{"compound": "Nb3WS7Te", "space_group": "No. 6", "method": "r2SCAN+rVV10", "density of states within about 0.4 eV of the Fermi level [states/eV per atom]": 0.540}
{"compound": "CsAlS2", "space_group": "C2/c", "system": "-1.5% uniaxial strain along [010]", "method": "PBE0-1/3", "theoretical band gap [eV]": 5.84}
{"compound": "ordered Sr0.2Ca0.8O", "space_group": "No. 12", "method": "MACE-MPA-0 (machine-learned potential)", "bulk modulus [GPa]": 103}
{"compound": "BeTiIrGa", "space_group": "F-43m", "method": "DFT-PBEsol", "remark": "doubtful", "mean electron mass [m_e]": 3.97}
{"compound": "LaSeF", "space_group": "No. 194", "system": "(0001)-plane biaxial strain: +2%", "method": "DFT-PBEsol", "static permittivity": 20.7}
{"compound": "Al4GaBP6", "space_group": "No. 8", "system": "+2% [010] uniaxial strain", "method": "DFT-r2SCAN", "lattice constant a [Å]": 19.48, "lattice constant b [Å]": 3.812, "lattice constant c [Å]": 6.172, "density [g/cm³]": 2.712, "mean distance to the nearest neighbour [Å]": 2.243, "shortest distance from P to its first shell of neighbours [Å]": 1.989}
{"compound": "La-Ni-Zn-Al compound La2Ni4ZnAl3", "space_group": "No. 115", "method": "MACE-MPA-0 (machine-learned potential)", "volume [Å³/atom]": 17.8}
{"compound": "niobium molybdenum selenide NbMoSe4", "space_group": "No. 164", "system": "+1.5% [11-20] uniaxial strain", "method": "rev-vdW-DF2", "volume [Å³/atom]": 21.4}
{"compound": "C2H8IN", "space_group": "No. 12", "system": "at a pressure of 3 GPa", "method": "r2SCAN+D3(BJ)", "longest distance from H to its first shell of neighbours [Å]": 1.086, "change in volume [%]": -15.83}
{"compound": "yttrium germanide YGe3", "space_group": "No. 63", "method": "r2SCAN+D3(BJ)-ATM", "density of states within about 0.2 eV of the Fermi level [states/eV per atom]": 0.285}
{"compound": "C17H10N5O8Te4", "space_group": "No. 2", "method": "r2SCAN+D3(BJ)", "energy of formation [eV/atom]": -0.05}
{"compound": "CdSe", "space_group": "P3121", "method": "PET-MAD-S 1.6 (machine-learned potential)", "volume [Å³/atom]": 25.5, "observed": "CdSe (P63mc): volume = 28.05 Å³/atom (diffraction)"}
{"compound": "ordered Ta0.5Nb0.5Al3", "space_group": "No. 65", "method": "DFT-r2SCAN", "density [g/cm³]": 5.762, "mean distance to the nearest neighbour [Å]": 2.709, "lattice constant a [Å]": 5.423, "lattice constant b [Å]": 16.27, "lattice constant c [Å]": 8.541}
{"compound": "WAu3", "space_group": "Pmmn", "method": "DFT-r2SCAN", "longest distance from W to its first shell of neighbours [Å]": 3.007}
{"compound": "Ta-Pt-Co-Zn compound TaPtCoZn", "space_group": "No. 216", "method": "DFT-PBEsol", "remark": "not the ground state", "largest spin moment on one atom [μB]": 1.211}
{"compound": "lithium indium oxide LiInO2", "space_group": "No. 166", "method": "DFT-r2SCAN", "energy of formation [eV/atom]": -1.86}